Simulation summary

formula & symmetry & system & experiment & functional & remark & result \\
\hline
In3TiSn2O6 & C2/c & - & - & DFT-r2SCAN & - & magnetic moment per atom 0.07 μ_B/atom \\
Ba4Mg4AsP3O2 & Amm2 & - & - & DFT-PBEsol & - & computed lowest direct band-gap energy E_dir 0.304 eV \\
DyHO2 & P21/m & - & - & DFT-PBEsol & - & average volume per atom 10.8 Å³/atom \\
PtCo2Ni9 & P4/mmm & pressure: 4 GPa & - & WC & - & magnetic moment per atom 0.78 μ_B/atom \\
TiGeO4 & Cmmm & with the lattice vectors of SnGeO4 & - & DFT-PBEsol & - & K_0 150 GPa \\
ZrNiCuSi2 & I-4m2 & - & - & DFT (LDA) & - & density of electronic states g(E) within roughly 0.2 eV on either side of the Fermi level 0.269 states/eV per atom \\
Ba2RuNbO6 & P4/mmm & ordered P4/mmm structure with 33% unlike-atom pairs & - & PBEsol+DMFT & - & maximum dynamically screened moment of a d shell in the paramagnetic state 0.551 Bohr magnetons; instantaneous d-shell moment (maximum over sites) 1.368 Bohr magnetons; mass enhancement factor 1.749 \\
OsSn2 & I4/mcm & - & - & DFT-PBEsol & - & density of electronic states g(E) within roughly 0.2 eV on either side of the Fermi level 0.786 states/eV per atom \\
Pb2HfO4 & I4/mmm & pressure: 15 GPa & - & DFT (LDA) & - & computed electronic band gap 1.67 eV \\
TaCu8 & I4/mmm & - & - & DFT-PBEsol & - & computed electronic band gap 0.00 eV \\
Au2HgSnSSe3 & Cm & - & - & PET-OMAD-S (machine-learned potential) & - & average volume per atom 25.5 Å³/atom \\
Nb3Mo2Cu & P4/mmm & - & - & r2SCAN-L & - & computed electronic band gap 0.00 eV \\
B2 TiPd & Pm-3m & at 5 GPa & - & DFT-HSE06 & - & density of electronic states g(E) within roughly 0.2 eV on either side of the Fermi level 0.876 states/eV per atom; avg. Fermi velocity v_F 5.473 10⁵ m/s \\
rock salt tantalum carbide & Fm-3m & ε_biax = -3.6% in the (111) plane & unstrained TaC (Fm-3m): volume 11.04 Å³/atom (diffraction) & DFT-r2SCAN & - & average volume per atom 10.6 Å³/atom \\
Ni12AlSi3 & P4/mmm & [001] axis strained uniaxially by +4.5% & - & AM05 & - & density of electronic states g(E) within roughly 0.4 eV on either side of the Fermi level 0.855 states/eV per atom \\
Sc3Te4 & I-43d & with the lattice vectors of Np3Te4 & - & vdW-DF2 & - & density of electronic states g(E) within roughly 0.4 eV on either side of the Fermi level 1.085 states/eV per atom \\
ZnAlGaSe2Te2 & C2 & - & - & DFT-PBEsol & - & harmonic average of the effective mass of holes over crystal directions 0.239 m₀; shear modulus (VRH average) 22.40 GPa; E_VRH 56.24 GPa; Poisson's ratio (Hill) 0.255; polycrystalline longitudinal elastic wave velocity v_l 3.660 km/s \\
MnPt3Ni12 & P4/mmm & - & - & DFT-PBEsol & - & magnetic moment per atom 0.73 μ_B/atom \\
TiSHCl & R3m & - & - & PBEsol+DMFT & - & maximum dynamically screened moment of a d shell in the paramagnetic state 0.057 Bohr magnetons; instantaneous d-shell moment (maximum over sites) 1.490 Bohr magnetons \\
ZrRuFeSn & P-43m & - & - & BLYP & - & density of electronic states g(E) within roughly 0.4 eV on either side of the Fermi level 0.350 states/eV per atom \\
LaY2Lu3O9 & Cm & - & - & DFT-HSE06 & - & a-axis length 13.97 angstrom; b lattice parameter 3.487 angstrom; c-axis length 8.631 angstrom; crystallographic density D_x 7.891 g/cc; avg. NN distance r_NN 2.234 angstrom; β (conventional cell) 99.37 deg \\
RbBaP & F-43m & with the lattice vectors of KBaP & - & HSE06+BSE & - & lowest direct exciton binding energy 0.339 eV \\
gallium bismuthide & I4/m & - & - & DFT-r2SCAN & doubtful & density of electronic states g(E) within roughly 0.2 eV on either side of the Fermi level 0.468 states/eV per atom \\
LaPtPb2Si & I4mm & - & - & HISS & - & average volume per atom 24.3 Å³/atom \\